Computed values

formula, symmetry, system, theory, remark, result, observed
Al2 In6 O1, "Fm-3m, cubic", -, LDA, -, average volume per atom 21.4 Å³/atom, -
Ti3NbFe, C2/m, -, MACE-MPA-0 (machine-learned potential), -, average volume per atom 15.6 Å³/atom, -
MnFe3Ga4, P4/mmm, -, MACE-MPA-0 (machine-learned potential), -, lowest optical-branch frequency at the BZ center (negative for an imaginary mode) 85.97 cm⁻¹, -
Au5 Rh1, "C2/m, monoclinic", -, PET-OMat-S (machine-learned potential), -, lowest optical-branch frequency at the BZ center (negative for an imaginary mode) 50.79 cm⁻¹, -
Ga1 Mn1 N1 O1, "Pca21, orthorhombic", -, LDA+U, not the ground state, magnetic moment per atom 1.25 μB per atom, -
La1 Ti1 Zr6, "P-6m2, hexagonal", -, MACE-MPA-0 (machine-learned potential), -, lowest optical-branch frequency at the BZ center (negative for an imaginary mode) 25.81 cm⁻¹, -
Ba2LaAcO4I2, Amm2, -, TASK, -, calculated band gap Eg 5.22 eV, -
Ge5S2SeTe2, I4mm, -, WC, doubtful: it includes the strain energy of another functional's geometry, ΔEf -0.14 eV per atom, -
α-SrSiO3, C2/c, +1.2% uniaxial strain along [010], rigid-ion Morse (force field), -, E_strained − E_unstrained 0.313 meV per atom; tension-positive uniaxial stress 0.551 GPa, -
Ni2 Se6 V1, "C2/m, monoclinic", at the lattice parameters of VNi2Te6, r2SCAN+rVV10, -, nearest-neighbor distance averaged over all atoms 2.456 Å; mean Se-site bond distance (CN = 3) 2.492 Å, -
O3 Pb1 Sn1, "I4/mcm, tetragonal", -1.5% biaxial strain parallel to (001), vdW-DF-cx, -, calculated smallest valence-to-conduction band gap at the same k-point 2.164 eV, "unstrained O3 Pb1 Sn1 (Fd-3m): band gap = 2.8 eV (powder, UV-vis diffuse reflectance)"
C10H4F3NO2S, "P21/c, monoclinic", under 8 GPa pressure, rVV10, doubtful, average electron effective mass 7.65 mₑ, -
La3 O7 Pt2, "I4/mmm, tetragonal", at the lattice parameters of La3Ni2O7, HSE06, -, calculated band gap Eg 0.00 eV, -
ordered Ba0.5Ca0.5F, "R-3m, rhombohedral", -, MS-B86bl, -, average volume per atom 27.6 Å³/atom, -
ordered K0.5Li0.5NbS3, "R3, rhombohedral", -, MN15, -, calculated band gap Eg 3.54 eV, -
InSb, R3m, on the lattice of BiSb, HSE06, -, density of states within about 0.2 eV of the Fermi energy 0.596 states/eV per atom; mean Fermi velocity ⟨vF⟩ 10.22 10⁵ m/s, -